- NbVFe [P4/mmm], 1 + 1 superlattice: LDA (VWN) density of states within about 0.4 eV of the Fermi energy 1.084 states/eV per atom, spin polarization around the Fermi energy 18.92 %, largest single-site spin moment (m_max) 0.902 μB
- Ga₂ZnV [I4̄m2]: HSE06 (remark: doubtful: it includes the strain energy of another functional's geometry) ΔEf -0.14 eV per atom
- CrMnWReTa₄ [Pmm2], 3 + 3 superlattice: r²SCAN density 16.07 g/cm³, avg. NN distance rNN 2.669 angstrom, unit-cell parameter a 3.138 angstrom, cell parameter along the b axis 13.39 angstrom, unit-cell parameter c 8.856 angstrom
- InHg₂LiSe₂S₂ [C2], 1 + 1 superlattice: PBEsol theoretical E_gap 0.57 eV
- Cu₃KCsRbP₂ [R3̄m], 2 + 2 superlattice: PET-OMat-S+D3(BJ) (machine-learned potential) G_VRH 9.01 GPa, VRH Young's modulus 24.30 GPa, elastic tensor component C11 39.82 GPa, elastic tensor component C12 13.95 GPa, elastic tensor component C13 21.77 GPa, elastic tensor component C33 53.17 GPa
- In₂RhLa [Cmcm]: r²SCAN volume per atom 23.3 Å³/atom; vs expt.: volume 22.85 Å³/atom (diffraction)
- TlCaSCl, 2D sheet, two layers, parallel, Tl over Cl: LAK (remark: doubtful) ionization potential (IP) 7.37 eV
- vanadium disulfide [P3̄m1]: PBEsol+DMFT highest long-lived on-site d-electron moment in the paramagnetic (PM) phase 0.347 μB, largest instantaneous d-shell magnetic moment 1.821 μB, QP mass enhancement 1.352
- Hf2TaNbMn4 [P4/mmm], 1 + 1 superlattice: PBEsol+DMFT theoretical E_gap 0.00 eV
- 4H-germanium carbide: r²SCAN volume per atom 11.9 Å³/atom
- Cs2CaMgSb2 [P-4m2]: TASK (remark: doubtful) directionally averaged hole effective mass (harmonic mean) 1.015 m_e
- Ag₂Ba [P6/mmm]: MS2 density of states within about 0.4 eV of the Fermi energy 0.443 states/eV per atom
- CdAuMg₂Ba [I4mm]: r²SCAN ΔEf -0.43 eV per atom
- TiHfBr₃Cl₃ [P31m], 3 + 3 superlattice: rev-vdW-DF2 (remark: doubtful) volume per atom 27.2 Å³/atom
- PtCoZr₄ [I422]: r²SCAN density of states within about 0.4 eV of the Fermi energy 1.206 states/eV per atom
- Te₂Se, 2D sheet, two layers, turned 180°, Te over Te: rVV10 theoretical minimum direct energy gap 0.662 eV
- Pt₂TiS₆ [R3̄]: rev-vdW-DF2 volume per atom 19.1 Å³/atom
- SnAg₂P₂ [P3̄m1]: PBEsol ΔEf 0.11 eV per atom
- gallium selenide, 2D sheet, two layers, turned 180°, Se over a deeper Se: HSE06+D3 conduction band minimum below the vacuum level 3.63 eV
- VGeO2 [R-3m]: LDA (remark: doubtful: the result may owe much to the strain of another method's geometry) spin polarization around the Fermi energy 60.49 %, largest single-site spin moment (m_max) 1.540 μB
- Pd₂V₅Nb₅ [Pmmm], 1 + 1 superlattice: PBEsol theoretical E_gap 0.00 eV
- In₄AuRh [P4/mmm]: r²SCAN+SOC ΔEf -0.38 eV per atom
- IrO2 [Pa-3]: SevenNet-l3i5 (machine-learned potential) ΔEf -0.68 eV per atom; vs expt.: IrO2 (P42/mnm): formation enthalpy -241.5 kJ/mol (298 K)
- rock-salt mercury sulfide: AM05 density of states within about 0.4 eV of the Fermi energy 0.406 states/eV per atom